Calculated properties

Cd₃N (space group P6̄m2) / HSE06 / calculated bandgap energy: 0.0 eV
In₅AlSb₃As₃ (space group P3m1) / revPBE0 / calculated bandgap energy: 0.7 eV
Mg₄NiRhPd₂Sb₄ (space group I222) / HSE06 / calculated bandgap energy: 0.0 eV
C₆H₈Al₂O₄ (space group P1̄), under uniaxial strain of +2% in the [001] direction / LDA / calculated bandgap energy: 2.8 eV
Co4AgRu5 (space group P4/mmm) / PBEsol / calculated bandgap energy: 0.0 eV
coesite (SiO₂), +1.6% biaxial strain parallel to (010) / HSE06 / calculated bandgap energy: 7.5 eV [experiment: unstrained SiO2 (amorphous, fused silica): band gap = 9.0 eV (298 K)]
CaAl₂S₄ (space group I422) / GW (G₀W₀@HSE06) / calculated bandgap energy: 5.7 eV [experiment: CaAl2S4 (Fddd): band gap = 4.83 eV (single crystal, 13 K, optical absorption)]
IF₅ (space group Cmc2₁) / LDA / calculated bandgap energy: 4.9 eV
In3VO7 (space group R3m), +1% biaxial strain in the (0001) plane / r²SCAN / calculated bandgap energy: 3.1 eV
C₃₀H₁₂O₄ (space group P1̄) / optB86b-vdW / calculated bandgap energy: 1.6 eV [experiment: C30H12O4 (P-1): optical gap = 2.2 eV (film, UV-vis absorption onset)]
MoCo₇ (space group P6̄m2) / LDA / calculated bandgap energy: 0.0 eV
ScB₂N₃ (space group P6₃/m), fixed AlB₂N₃ cell / HSE06 / calculated bandgap energy: 2.9 eV
Pb2CdSnS4 (space group P4mm), +1% biaxial strain in the (001) plane / HSE06 / calculated bandgap energy: 0.4 eV
MgCdZn₂Se₂S₂ (space group Cm) / r²SCAN / calculated bandgap energy: 2.0 eV
KCr2F7 (space group Cmmm) / HSE06 (remark: not the ground state) / calculated bandgap energy: 3.2 eV
β-ZrSi (space group Cmcm), under uniaxial strain of +0.75% in the [100] direction / HISS / calculated bandgap energy: 0.0 eV [experiment: unstrained ZrSi (B27, Pnma): band gap = 0 eV (metallic, no gap)]